First-principles data

crystal; symmetry; case; method; remark; result; observed
BiCu₃O₂(SeO₃)₂Cl; #59; -; revPBE; -; spin contribution to the Cu magnetic moment 0.58 μB; -
alpha-Sm; -; -; HSE06+D3; "in its own antiferromagnetic order; 4f moments left out"; net spin moment 0.00 μ_B/atom; -
rock-salt YbSe; Fm-3m; -; MS2; -; a 5.759 angstrom; a = 5.932 Å (diffraction)
B33 HfPt; Cmcm; -; RPBE; -; heat of formation -1.11 eV per atom; formation enthalpy = -226 kJ/mol, or -1.171 eV/atom (experimental value quoted from Gachon et al.)
C14 Laves phase NbFe₂; -; -; revTPSS; -; "spin contribution to the Nb magnetic moment 0.13 μB; spin contribution to the Fe magnetic moment 1.68 μB"; -
zinc-blende GaP; #216; -; DFT-PBE; -; εs 12.9; static permittivity = 11.1 (zincblende, 298 K)
thiospinel MnCr₂S₄; -; -; vdW-DF-cx; -; volume 17.5 Å^3/atom; volume = 18.45 Å³/atom (diffraction)
PbB₄O₇; #31; -; BEEF-vdW; -; heat of formation -2.21 eV per atom; formation enthalpy = -2858 kJ/mol (298 K)
Pt; #225; -; optB88-vdW; -; a 3.978 angstrom; a = 3.92 Å (cubic)
Ta₂NiS₅; #63; -; revPBE+D3; -; heat of formation -0.96 eV per atom; -
VAu2; Cmcm; -; AM05; -; spin contribution to the V magnetic moment 1.60 μB; -
monoclinic B₂S₃; -; -; r2SCAN+D4; -; heat of formation -0.48 eV per atom; formation enthalpy = -252.3 kJ/mol, or -0.523 eV/atom (monoclinic, 298 K)
beta-Ge3N4; P63/m; -; rev-vdW-DF2; -; "a 8.093 angstrom; lattice parameter c 3.100 angstrom"; a = 8.038, c = 3.074 Å (powder)
zinc-blende MnS; -; -; r2SCAN0; -; volume 22.3 Å^3/atom; volume = 21.95 Å³/atom (diffraction)
RhSb3; Im-3; -; revPBE+D3; -; "isotropic modulus of rigidity 56.2 GPa; polycrystalline Young's modulus E 142 GPa; Poisson coefficient ν in the isotropic approximation 0.267; c11 197 GPa; c12 54.6 GPa; c13 54.6 GPa"; -
alpha-MgH₂; -; -; DFT-PBEsol; -; "a 4.478 angstrom; lattice parameter c 3.009 angstrom"; a = 4.501, c = 3.01 Å (α, rutile)
YAG (Y3Al5O12); Ia-3d; -; optB86b-vdW; -; a 12.045 angstrom; a = 12 Å (cubic)
Ti3GeC2; P63/mmc; -; SCAN; -; bulk elastic modulus 191 GPa; bulk modulus = 169 GPa (sound velocities)
BaMn2As2; I4/mmm; on the r2SCAN structure; LC-ωPBE; -; calculated E_gap 5.04 eV; band gap = 0.86 eV (single crystal, infrared transmission)
Tl₂Te₃; #9; -; r2SCAN+D4; -; "a 12.134 angstrom; length of lattice vector b 6.793 angstrom; lattice parameter c 10.377 angstrom; lattice angle β 122.25 deg"; -
K2SO4; Pnma; -; DFT-PBE; -; volume 16.4 Å^3/atom; volume = 15.52 Å³/atom (296 K, diffraction)
rhombohedral Bi₂Te₃; -; -; DFT-PBE; without LO-TO splitting; highest Γ-point phonon frequency 137 cm-1; highest zone-centre phonon = 134 cm⁻¹ (single crystal, 298 K, A1g Raman mode, bulk, Raman spectroscopy)
K₃Mo₁₀O₃₀; #12; -; vdW-DF3-opt2; -; volume 14.0 Å^3/atom; volume = 14.08 Å³/atom (diffraction)
C15 NbCo₂; #227; -; MACE-MPA-0 (a learned potential that was trained on PBE), at its own relaxed structure and not DFT's; -; heat of formation -0.15 eV per atom; formation enthalpy = -13.7 kcal/mol (298 K)
Ca₁₂Al₁₄O₃₃; #82; -; hybrid DFT (HSE06); -; "a 12.010 angstrom; lattice parameter c 11.910 angstrom"; -
Bi₇O₅F₁₁; #5; -; PBE+D3; -; volume 15.1 Å^3/atom; volume = 14.85 Å³/atom (293 K, diffraction)
EuIrGe₃; #107; -; RPBE; in its own antiferromagnetic order; net spin moment 0.00 μ_B/atom; saturation moment per atom = 1.4 μB (single crystal, in a saturating field, high-field magnetization)
cubic CsSnCl₃; #221; at the r2SCAN+rVV10 geometry; CAM-B3LYP; -; calculated lowest direct bandgap 3.62 eV; band gap = 2.83 eV (cubic perovskite, powder, 300 K, UV-visible diffuse reflectance)
face-centered cubic Ir; -; -; PET-OMAD, Reuss's bound at 300 K, on a structure that the potential relaxed and DFT didn't; -; bulk elastic modulus 354 GPa; bulk modulus = 358 GPa (fcc)
CsCl-type ScPt; -; -; hybrid DFT (HSE06); -; volume 17.6 Å^3/atom; volume = 17.48 Å³/atom (diffraction)
K₂Mo₂O₇; #2; -; DFT (LDA); -; high-frequency relative permittivity 3.65; -
Re2O7; P212121; -; rev-vdW-DF2; -; heat of formation -1.62 eV per atom; formation enthalpy = -1240.1 kJ/mol (298 K)